revPBE run on CsMn₂P₂ (space group #139), (101) facet, film thickness 3.6 Å finished: net magnetic moment = 1.31 μB per atom
PBE run on CoCu (space group P4/mmm) finished: net magnetic moment = 0.84 μB per atom
PBEsol run on FePtNi₂ (space group #47), (110) facet, film thickness 6.3 Å finished: net magnetic moment = 1.20 μB per atom
rSCAN run on L12 Co₃Pd finished: net magnetic moment = 1.50 μB per atom
PBEsol run on IrPt, (010) film, about 8 Å thick, with Ni for the outermost Ir finished: net magnetic moment = 0.14 μB per atom
r2SCAN run on Cr₂SOBr₂, 2D slab finished: net magnetic moment = 1.00 μB per atom
HSEsol run on CsErSe₄ (space group #125) (remark: not the ground state) finished: net magnetic moment = 0.50 μB per atom
r2SCAN+D3(BJ) run on TiVTe4 (space group P2/m), sheet, 2 layers finished: net magnetic moment = 0.26 μB per atom
PBE run on CoZn (space group #191), (101̄0) facet, film thickness 11.3 Å finished: net magnetic moment = 0.68 μB per atom
r2SCAN run on WC-type VC, (112̄0) facet, film thickness 5.6 Å finished: net magnetic moment = 0.13 μB per atom
PBEsol run on La₃VO₆ (space group #189) finished: net magnetic moment = 0.20 μB per atom
PBE run on MnTe₂ (space group #205), (001) facet, film thickness 12.6 Å finished: net magnetic moment = 0.69 μB per atom
PBE run on fcc Ni, (111) facet, film thickness 4.0 Å finished: net magnetic moment = 0.70 μB per atom
optB86b-vdW+U run on perovskite KNiF3 (space group Pm-3m) finished: net magnetic moment = 0.40 μB per atom
PBE run on FeI2 (space group P-3m1) (remark: not the ground state) finished: net magnetic moment = 1.33 μB per atom
optB88-vdW run on NiFe (space group #187) finished: net magnetic moment = 1.50 μB per atom [experimental value: Fe0.5Ni0.5 (alloy, Fm-3m): saturation moment per atom 1.65 μB (magnetisation)]
PBE+D3(BJ) run on stranskiite (CuZn₂As₂O₈), (001) facet, film thickness 18.8 Å finished: net magnetic moment = 0.08 μB per atom
LDA run on CoFe, (010) slab, ~12 Å thick ({110} of the parent cubic lattice) finished: net magnetic moment = 2.13 μB per atom
PBE run on FeCoNi (space group Imm2), (100) surface, 5.0 Å film finished: net magnetic moment = 1.79 μB per atom
PBEsol run on orthorhombic YCrO₃, (001) facet, film thickness 10.4 Å (remark: not the ground state) finished: net magnetic moment = 0.60 μB per atom
LDA run on CoAl (space group #187), (112̄0) facet, film thickness 5.4 Å finished: net magnetic moment = 0.30 μB per atom
PBEsol run on RbFe₂As₂ (space group #139), (101) facet, film thickness 7.2 Å finished: net magnetic moment = 0.63 μB per atom
r2SCAN+rVV10 run on molysite (FeCl3) (space group R-3), sheet, 2 layers (remark: not the ground state) finished: net magnetic moment = 1.25 μB per atom
vdW-DF-C09 run on TaNbTiVSe₈ (space group #2) finished: net magnetic moment = 0.17 μB per atom